First-principles data

| compound | space group | case | theory | remark | magnetic moment per atom [μB/atom] | expt. |
|---|---|---|---|---|---|---|
| trigonal Ni4Co3Pt3 | P3m1 | - | DFT (r2SCAN) | - | 0.94 | - |
| tetragonal Cu2Ag2Co | I4/mmm | - | DFT (PBEsol) | - | 0.30 | - |
| monoclinic NiAuO2 | C2/c | in the AgNiO2 lattice | MS-PBEl | - | 0.32 | - |
| monoclinic Sn2CoAu4S7 | C2 | - | hybrid DFT (HSE06) | not the ground state | 0.21 | - |
| PdCrO4 | Cmmm | spins parallel | hybrid DFT (HSE06) | - | 0.33 | - |
| orthorhombic Co6Ge5Al | Cmmm | - | DFT (PBEsol) | - | 0.36 | - |
| orthorhombic WGdO4 | Cmmm | - | TASK | - | 1.33 | - |
| CrCo7 | P4/mmm | +3% biaxial strain in the (001) plane, other dimensions held | DFT (r2SCAN) | - | 1.95 | - |
| W5Co | Cmmm | -2.25% uniaxial strain along [100] | hybrid DFT (HSE06) | - | 0.42 | - |
| monoclinic SiMnSe4 | C2/m | in the TiMnSe4 lattice | DFT (r2SCAN) | - | 0.49 | - |
| trigonal Sn2InCo9 | P-3m1 | - | hybrid DFT (HSE06) | - | 1.38 | - |
| cubic AlRuSr2O6 | Fm-3m | - | PBEsol+SOC | not the ground state | 0.25 | - |
| tetragonal GaPt2Fe | I4/mmm | +1% [001] uniaxial strain | DFT (PBEsol) | - | 0.83 | - |
| orthorhombic InMoO4 | Cmmm | - | HSEsol | - | 0.17 | - |
| cubic GaMnPd2 | Fm-3m | - | r2SCAN+SOC | - | 1.08 | - |
| rhombohedral Mo2VTiO6 | R3 | +1% [0001] uniaxial strain | DFT (PBEsol) | doubtful | 0.09 | - |
| MnNi5Pd2 | I4/mmm | - | DFT (PBEsol) | - | 0.77 | - |
| La2FeScSe6 | Fm-3m | - | DFT (r2SCAN) | doubtful | 0.10 | - |
| MnSb2O6 | P-31m | - | WC | - | 0.56 | saturation moment per atom = 0.5444 μB (powder, in a saturating field, 2.4 K, pulsed-field magnetisation up to 25 T) |
| MnGe | P213 | -1.5% uniaxial strain along [001] | DFT (r2SCAN) | - | 1.10 | unstrained MnGe (cubic B20 (FeSi type), P213): saturation moment per atom = 1 μB (ceramic, high-field magnetisation) |
| tetragonal Co6BaAs2 | P4/mmm | ε_biax = +2.4% in the (001) plane | DFT (PBEsol) | - | 0.82 | - |
| rhombohedral IrLa6O12 | R-3 | - | hybrid DFT (HSE06) | doubtful: the run may have ended in a false, metastable or unconverged electronic or spin state | 0.05 | - |
| trigonal Co6RhRu3 | P3m1 | +4.5% axial strain along [1-100] at fixed cross-section | DFT (PBEsol) | - | 0.81 | - |
| tetragonal CoCdO2 | P4/mmm | - | hybrid DFT (HSE06) | - | 0.75 | - |
| cubic LiRu2Mn | Fm-3m | - | MS-B86bl | not the ground state | 0.50 | - |
| cubic TiScPbBaO6 | F-43m | - | revTPSS | - | 0.00 | - |
| WCo3 | P-6m2 | - | PBEsol+SOC | - | 0.93 | - |
| monoclinic Al2NiCo3 | Cm | ε_biax = -0.8% in the (100) plane | DFT (PBEsol) | - | 0.40 | - |
| cubic Tl3Pu | Pm-3m | - | DFT (LDA) | - | 0.00 | - |
| alpha-Sr2VO4 | I4/mmm | -1.5% biaxial strain in the (100) plane | DFT (PBEsol) | - | 0.12 | - |
| trigonal CrLiCs2Br6 | P-3m1 | ↑↑↓ | MS-PBEl | - | 0.10 | - |
| tetragonal Zr4CoN5 | I4/m | ferromagnetically ordered | DFT (PBEsol) | - | 0.25 | - |